First-principles data

According to r2SCAN meta-GGA, pyrite-type NiS2 (space group Pa-3) has a density ρ of 4.42 g/cc, a formation energy ΔE$_{cp}$ relative to the most competing phases of -52 meV/atom and a cohesive energy per atom of 3.95 eV/atom. In the lab, NiS2 (Pa-3) shows a density of 4.435 g/cm³ (300 K). At the r2SCAN+rVV10 level, Ru$_{2}$ZrO$_{7}$ (space group P2$_{1}$) shows a density ρ of 6.23 g/cc, a formation energy ΔE$_{cp}$ relative to the most competing phases of 44 meV/atom and a cohesive energy per atom of 5.78 eV/atom. According to r2SCAN+U, Ga$_{4}$FeNaO$_{8}$ (space group Pm) has a density ρ of 5.40 g/cc and a formation energy ΔE$_{cp}$ relative to the most competing phases of 8 meV/atom. At the r2SCAN meta-GGA level, the BiNb$_{6}$Sb (211) surface (space group F4$_{1}$32) shows a specific surface energy of 1.94 J/m². At the r2SCAN meta-GGA level, Ru$_{2}$Ba$_{3}$P$_{4}$ (space group Pnma) shows a density ρ of 5.29 g/cc, a formation energy ΔE$_{cp}$ relative to the most competing phases of 201 meV/atom, a cohesive energy per atom of 4.53 eV/atom and a density of states at the Fermi level of 0.77 per eV per atom. At the r2SCAN meta-GGA level, Ni$_{2}$La$_{5}$SrN$_{6}$ (space group P4/nmm) shows a rigidity modulus of 53 GPa and a modulus of elasticity of 137 GPa. According to r2SCAN+U, quasi-harmonic to first order, Ti$_{2}$Pd$_{3}$Mg$_{2}$O$_{12}$ (space group P$\bar{1}$) has a r2SCAN+U CTE along c at 300 K of 10.5 ×10⁻⁶ K⁻¹. At the r2SCAN+rVV10 level, CrP2N5 (space group Pbam) shows a net spin moment of 0.12 μB per atom. According to r2SCAN meta-GGA, WTaNaN$_{4}$ (space group P$\bar{1}$) has a density ρ of 7.66 g/cc and a cohesive energy per atom of 5.90 eV/atom. At the r2SCAN meta-GGA level, Nb$_{2}$Ta (space group I4/mmm) shows a net spin moment of 0.00 μB per atom. According to r2SCAN+U, NiWO$_{4}$ (nickel(II) tungstate) (space group I4$_{1}$md) (remark: the magnetic order is undecided) has a site magnetic moment (max.) of 1.69 μ_B, a saturation magnetisation μ_0M_s of 0.36 T and an energy change from FM to the most stable non-FM ordering of 0.0 meV per magnetic atom. Measurements on NiWO4 (P2/c) find an ordered moment of 2.25 μB (for Ni, by neutron diffraction, on a single crystal). According to r2SCAN+U+rVV10, Fe$_{3}$BiO$_{6}$ (space group Pna2$_{1}$) has a volume per atom of 12.0 Å^3/atom.